DFT results

A15 PtCr$_{3}$, started as P42/mmc by r²SCAN → average DOS within approximately ±0.2 eV of the Fermi level 1.456 states/eV per atom, relative energy vs. the P63/mmc polymorph -4.03 meV atom⁻¹
GeS in P-6m2 by GGA-PBEsol → average DOS within approximately ±0.2 eV of the Fermi level 0.302 states/eV per atom, average v$_{F}$ 7.434 10⁵ m/s
NiMn in P$\bar{6}$m2, hexagonal by r²SCAN (remark: not the ground state; doubtful) → average DOS within approximately ±0.2 eV of the Fermi level 1.409 states/eV per atom, average v$_{F}$ 2.825 10⁵ m/s
NbTaP$_{2}$ in Pmm2, orthorhombic by GGA-PBE → average DOS within approximately ±0.2 eV of the Fermi level 0.190 states/eV per atom
θ-TaN in P-6m2, at 12 GPa by r²SCAN → average DOS within approximately ±0.2 eV of the Fermi level 0.028 states/eV per atom
GeSiCSn in P3m1, trigonal by PBEsol+SOC → average DOS within approximately ±0.2 eV of the Fermi level 0.075 states/eV per atom
PtWO$_{4}$ in Cmmm, orthorhombic by WC → average DOS within approximately ±0.2 eV of the Fermi level 0.381 states/eV per atom
WTaN$_{2}$ in P4/mmm, tetragonal by TPSS → average DOS within approximately ±0.2 eV of the Fermi level 0.476 states/eV per atom
PdTiGe in P$\bar{6}$2m, hexagonal, -3% uniaxial strain along [11-20] by vdW-DF-cx → average DOS within approximately ±0.2 eV of the Fermi level 0.503 states/eV per atom
barium-I by WC → average DOS within approximately ±0.2 eV of the Fermi level 1.220 states/eV per atom, average v$_{F}$ 3.694 10⁵ m/s, direction-averaged Drude plasma frequency 3.055 eV, mean ρ$_{0}$ × λ over crystal directions 22.59 10⁻¹⁶ Ω m²
BVCGe in R3m by PBE+D3(BJ) → average DOS within approximately ±0.2 eV of the Fermi level 0.585 states/eV per atom, average v$_{F}$ 2.460 10⁵ m/s
Ir$_{2}$PtTiSi$_{4}$ in Pm, monoclinic, at 10 GPa by r²SCAN → average DOS within approximately ±0.2 eV of the Fermi level 0.388 states/eV per atom
Ti$_{2}$ZrHfSi$_{4}$ in Pmm2, orthorhombic by r²SCAN → average DOS within approximately ±0.2 eV of the Fermi level 0.414 states/eV per atom
C15 ZrFe2 in Fd-3m, -2.25% uniaxial strain along [110] by GGA-PBE → average DOS within approximately ±0.2 eV of the Fermi level 0.856 states/eV per atom, electron spin polarization in an energy window around E$_{F}$ -15.40 %, maximum local spin moment 1.771 μ_B; vs measured: ZrFe2 (Fd-3m): ordered moment = 2.11 μB (for Fe, leaving out a diffuse negative magnetisation, at 4.2 K, by polarised neutron diffraction, on a single crystal)
PdPtFeMn in Pmmm, orthorhombic by DFT-LDA (remark: not the ground state) → average DOS within approximately ±0.2 eV of the Fermi level 1.290 states/eV per atom, average v$_{F}$ 2.858 10⁵ m/s, electron spin polarization in an energy window around E$_{F}$ 20.73 %, maximum local spin moment 2.671 μ_B
SnNi$_{2}$Au in Amm2, orthorhombic by GGA-PBE → average DOS within approximately ±0.2 eV of the Fermi level 0.698 states/eV per atom